HSE06 predicts that an atomically thin sheet of gallium(II) telluride (+0.75% in-plane biaxial strain) has a theoretical direct band gap of 2.575 eV. PET-OMat-S (machine-learned potential) gives CoNiCuAl3 in Cmcm a mean atomic volume of 13 Å³ per atom. MACE-MPA-0 (machine-learned potential) gives TiScO3 in Pm-3m (under 4 GPa) a min. optical phonon freq. at Γ (imag. as negative) of -282.1 cm⁻¹. r2SCAN+rVV10 gives an atomically thin sheet of thallium(I) iodide (+3% in-plane biaxial strain) a min. optical phonon freq. at Γ (imag. as negative) of 19.62 cm⁻¹. PET-OMat-S (machine-learned potential) predicts that ordered Sc0.5In0.25Al0.25N in C2/m has a Hill shear modulus of 111.6 GPa and an isotropic Young's modulus in the Voigt–Reuss–Hill (VRH) scheme of 280.7 GPa. PBE gives cubic LAO in Pm-3m (under +3.38% shear between [001] and [110]) an energy difference ΔE with respect to the unstrained lattice of 5.943 meV atom⁻¹ and a τ_shear of 5.104 GPa. In experiments on Pd (Fm-3m), the C44 is 71.73 GPa (cubic, single crystal, 300 K), the Poisson's ratio is 0.39 (polycrystal, 295 K), the longitudinal speed of sound is 4540 m/s (fcc, 293 K), the transverse speed of sound is 1.958 km/s (298 K, quasi-isotropic) and the Debye temperature is 270 K (resistivity, high-temperature value, from about a third of theta to theta). PBE predicts that fcc palladium has an elastic tensor component C44 of 65.78 GPa, a Poisson's ratio ν_H in the Hill approximation of 0.391, an aggregate compressional wave velocity V_P of 4.374 km s⁻¹, a polycrystalline shear wave velocity of 1.849 km s⁻¹ and a Debye temperature from elastic constants of 251.1 K. PBEsol predicts that In3AlSb4 in Pmm2 (+0.75% biaxial strain in the (100) plane) has a lattice parameter a of 4.512 angstrom, a unit cell dimension b of 9.137 angstrom, a c-axis lattice parameter of 6.434 angstrom, a mass density of 5.375 g/cm^3, an average nearest-neighbor distance of 2.746 angstrom and a d_min(In–first shell) of 2.804 angstrom. rVV10 gives TlSbSeTe in Pmm2 (on the lattice of TlSbSTe) (remark: doubtful) a mean density of states in a window of roughly ±0.4 eV centred on E_F of 0.493 states/eV per atom. PBEsol gives HfTiCN in R3m (uniaxial strain ε = -1.5% along [0001]) a mean atomic volume of 11 Å³ per atom. Experimentally, AuZn (Pm-3m) has a band gap of 0 eV (CsCl type, a metal, no gap). PBEsol predicts that B2 AuZn has a theoretical electronic band gap of 0.0 eV. PBEsol gives PtPd3Ge2Si2 in Pm a mean atomic volume of 15 Å³ per atom. Stillinger-Weber (force field) predicts that a sheet of WTe2 (-3% uniaxial strain along a shortest lattice vector) has an energy difference ΔE with respect to the unstrained lattice of 8.989 meV atom⁻¹ and a uniaxial stress as force per unit width (positive for tension) of -2.634 N/m. AM05 predicts that RbO4I in F-43m has a conduction-band effective mass of 0.62 m_e. When ScN (Fm-3m) is measured, the band gap is 0.9 eV. r2SCAN gives h-ScN in P63/mmc a theoretical electronic band gap of 0.8 eV. PBEsol gives TaGaCa2O6 in I4/m (at the lattice parameters of Sr2GaTaO6) a min. optical phonon freq. at Γ (imag. as negative) of -127.6 cm⁻¹, an average ε_∞ of 4.613, an orientationally averaged refractive index in the long-wavelength limit of 2.148 and a double refraction (n_e − n_o) of 0.028. r2SCAN gives CaSrAsI in Pmm2 a longest Ca–X distance (X = first-shell neighbor) of 2.793 angstrom. PBE predicts that ordered CoW0.5Mo0.5O4 in P2 (remark: doubtful: the gap is so narrow that the bands may be crossed or inverted) has a theoretical electronic band gap of 0.0 eV. PBE+D3(BJ) gives WSSe in P3m1 ((0001)-plane biaxial strain: +2.4%, cell clamped out of plane) a direction-averaged hole mass m_h (harmonic mean) of 0.736 m_e, an energy difference ΔE with respect to the unstrained lattice of 16.64 meV atom⁻¹ and a mean in-plane stress σ_∥ (positive = tensile) of 5.918 GPa. When unstrained Zr3GeO8 (I-42m) is measured, the volume is 10.91 Å³/atom (diffraction). rigid-ion Morse (force field) gives Zr3GeO8 in I-42m (uniaxial strain ε = -1% along [110]) a mean atomic volume of 11 Å³ per atom. RPBE predicts that IrMo in P-3m1 has a mean density of states in a window of roughly ±0.2 eV centred on E_F of 1.000 states/eV per atom. In the lab, unstrained ScPb2NbO6 (alloy, Pm-3m) shows a band gap of 3.2 eV (optical absorption edge). PBE predicts that ScPb2NbO6 in Pmm2 (+1.6% uniaxial strain along [010], other dimensions held) has a theoretical direct band gap of 2.392 eV. PW91 gives FeVC in P3m1 (+1.6% strain along the [0001] axis, no transverse cell relaxation) a magnetic moment per atom of 0.4 μB/atom. Stillinger-Weber (force field) predicts that CdZn4S4Se in R3m (+1.5% biaxial strain in the (0001) plane) has a mean atomic volume of 22 Å³ per atom. Measurements on BN (P63/mmc) find a highest zone-centre phonon of 1367 cm⁻¹ (hexagonal, AA' stacking, infrared spectroscopy). rVV10 predicts that boron nitride in P6_3/mmc (remark: without LO-TO splitting) has a highest optical phonon frequency at Γ of 1330 cm⁻¹. r2SCAN predicts that SnHfTe2Se2 in C2 (uniaxial strain ε = -0.75% along [100]) has a direction-averaged hole mass m_h (harmonic mean) of 0.674 m_e. r2SCAN predicts that AlZrC2 in P4/mmm has a mean density of states in a window of roughly ±0.2 eV centred on E_F of 0.589 states/eV per atom, a ⟨v_F⟩ of 4.675 10⁵ m/s, a Hill shear modulus of 108.1 GPa, an isotropic Young's modulus in the Voigt–Reuss–Hill (VRH) scheme of 274.3 GPa, an elastic tensor component C11 of 358.9 GPa and an elastic tensor component C12 of 130.1 GPa. rev-vdW-DF2 gives SnBaO2 in P4/nmm (at the lattice parameters of PbSnO2) a conduction-band effective mass of 0.74 m_e. PET-OMat-S (machine-learned potential) gives Y2GeMoS8 in I-4m2 (biaxial ε_∥ = -2%, (001) plane) a mean atomic volume of 25 Å³ per atom. rev-vdW-DF2 gives WVC2 in Pmm2 (biaxial ε_∥ = -4.5%, (001) plane) a mean density of states in a window of roughly ±0.2 eV centred on E_F of 0.617 states/eV per atom and a ⟨v_F⟩ of 3.349 10⁵ m/s. MACE-MPA-0 (machine-learned potential) predicts that AlNO4 in P3_221 has a Hill shear modulus of 43.75 GPa, an isotropic Young's modulus in the Voigt–Reuss–Hill (VRH) scheme of 111.7 GPa, an energy per atom referenced to the P3121 structure of 0.00 meV atom⁻¹, a Poisson's ratio ν_H in the Hill approximation of 0.277, an aggregate compressional wave velocity V_P of 7.081 km s⁻¹ and a polycrystalline shear wave velocity of 3.933 km s⁻¹. CHGNet 0.3.0 (machine-learned potential) gives IrSr3LiO6 in R-3c (biaxial ε_∥ = +1%, (0001) plane) an energy difference ΔE with respect to the unstrained lattice of 1.299 meV atom⁻¹ and a mean in-plane stress σ_∥ (positive = tensile) of 1.532 GPa.